* FeGa2 (Pmmm): HISS computed band gap 0.0 eV
* GeTiO₄ (Cc): evGW0@PBEsol (remark: doubtful: the step to a band edge, which was taken from another method's bands, may not hold here) computed band gap 7.2 eV
* Si2CGe (Pmn21), +1.2% uniaxial strain along [010]: DFT (PBEsol) computed band gap 0.0 eV
* VCr (C2/c): DFT (PBEsol) computed band gap 0.0 eV
* Al2PSb (P3m1), +1.5% uniaxial strain along [11-20]: TM computed band gap 0.4 eV
* Mo₂B (P3̄1m): hybrid DFT (HSE06) computed band gap 0.0 eV [measured: Mo2B (I4/mcm): band gap 0 eV (a metal, no gap)]
* PbNb₂O₆ (C2/m): HSEsol computed band gap 3.6 eV
* La₄Pd₂Zn₂BC (I4/mmm), +1.2% uniaxial deformation along [100]: hybrid DFT (HSE06) computed band gap 0.0 eV
* ZrNbSn (I4/mmm), +2% (110) biaxial strain: hybrid DFT (HSE06) computed band gap 0.0 eV
* Al3BN2P2 (Pm): rSCAN computed band gap 0.3 eV
* Mg₃ZnCl₈ (C2): WC computed band gap 4.9 eV
* HfW₂Si₆ (C222): DFT (r2SCAN) computed band gap 0.0 eV
* Sr₃OS₂ (P3̄m1): DD-r2SCANH computed band gap 4.2 eV
* Zn₂STe (R3m), +3% (101̄0) biaxial strain: DFT (r2SCAN) computed band gap 0.5 eV [measured: unstrained ZnS0.5Te0.5 (alloy): band gap 2.36 eV]
* Sc₂Zr₂CoNiZn₂ (I4mm): hybrid DFT (HSE06) computed band gap 0.0 eV
* Ca₂Zn₂SiGa (P6̄m2): hybrid DFT (HSE06) computed band gap 0.0 eV
* TeO2 (Fdd2), +1.5% shear strain between [100] and [010]: r2SCANh (remark: doubtful: the step to a band edge, which was taken from another method's bands, may not hold here) computed band gap 4.3 eV [measured: unstrained TeO2 (P41212): optical gap 3.5 eV]
* Pb7SnSe8 (Fm-3m): r2SCAN0 computed band gap 1.1 eV
* SrTe (F-43m): HLE17 computed band gap 4.0 eV [measured: SrTe (Fm-3m): smallest direct gap 3.6 eV (optical spectroscopy)]
* LiNbO3-type ZnTiO3 (R3c), +0.8% uniaxial strain along [1-100]: DD-RSH-CAM computed band gap 5.8 eV [measured: unstrained ZnTiO3 (R-3): band gap 3.1 eV]
* B1 HfN: SG4 computed band gap 0.0 eV [measured: band gap 0 eV (a metal, no gap)]
* TaNb2C3 (P-6m2), on the lattice of TaMo2C3: hybrid DFT (HSE06) computed band gap 0.0 eV
* SrSnN (P4/nmm): hybrid DFT (HSE06) computed band gap 0.0 eV
* Ga3AlN2SbP (Cm): hybrid DFT (HSE06) computed band gap 0.0 eV
* MgCd₃S₂Te₂ (Cm): r2SCAN+D3(BJ) computed band gap 1.3 eV
* Pb₄S₂SeTe (P4mm), uniaxially strained by +4.5% along [100], zero transverse strain: HISS+SOC (remark: doubtful: the gap is so narrow that the bands may be crossed or inverted) computed band gap 0.1 eV
* Ba₃TiSe₅ (I4/mcm): hybrid DFT (HSE06) computed band gap 1.8 eV
* In₃AlP₃As (Amm2), +2.4% (010) biaxial strain: hybrid DFT (HSE06) computed band gap 1.2 eV
* SnGeBi₂Te₅ (R3m), +2.4% uniaxial deformation along [11̄00]: hybrid DFT (HSE06) computed band gap 0.3 eV
* Cu₃Al₂GaS₆ (C2/m): LDA+U computed band gap 1.1 eV
* fluorite-type CoSi₂ (Fm3̄m), +3% (110) biaxial strain: hybrid DFT (HSE06) computed band gap 0.0 eV
* Sn₃InO (Pm3̄m), +1% (001) biaxial strain: DFT-LDA computed band gap 0.0 eV